Q: What does DFT-PBEsol give for Ta3C2Si (P63/mmc)?
A: The volume is 12.6 Å3/atom.

Task: estimate the PET-OMAD-S+D3(BJ) (machine-learned potential) result for GaSe (P-6m2) (+1.2% uniaxial strain along [11-20]).
Answer: volume 23.0 Å3/atom
Experimentally, unstrained GaSe (P-6m2) has a volume of 24.14 Å³/atom (diffraction).

Task: estimate the DFT-PBEsol result for CuSeO4 (copper(II) selenate) (Cmcm, No. 63) ([100] axis strained uniaxially by +1.5%).
Answer: volume 12.0 Å3/atom

Task: estimate the DFT-PBEsol result for wurtzite HgTe (P63mc).
Answer: volume 34.6 Å3/atom
In the lab, HgTe (F-43m) shows a volume of 33.85 Å³/atom (diffraction).

Q: What does PBE+U give for CuCrTaO4 (P4122, No. 91)?
A: The volume is 13.5 Å3/atom.

Task: estimate the DFT-PBEsol result for B2 NiMn (ε_biax = +2% in the (001) plane).
Answer: volume 11.9 Å3/atom
Experiment gives unstrained NiMn (Pm-3m) a volume of 13.23 Å³/atom (diffraction).

Q: What does MACE-MPA-0+D3(BJ) (machine-learned potential) give for BaSrHf2O6 (P4/mmm, No. 123)?
A: The volume is 14.3 Å3/atom.

Task: estimate the DFT-r2SCAN result for Sc3Ga2Al3N8 (Pm).
Answer: volume 12.0 Å3/atom